## cubic perovskite O3PbSn, optimized from Pm-3m input geometry
PBE results
mean atomic volume: 14.0 Å3/atom
experimental value: O3PbSn (Fd-3m): volume = 15.39 Å³/atom (diffraction)

## hexagonal BiNa3 (P63/mmc, No. 194)
PBEsol results
mean atomic volume: 29.0 Å3/atom

## orthorhombic Au2S4SnTl2 (Ibam, No. 72)
PBE results
mean atomic volume: 27.8 Å3/atom

## orthorhombic O6Sr2TiZr (Pmm2, No. 25)
PBE results
mean atomic volume: 13.6 Å3/atom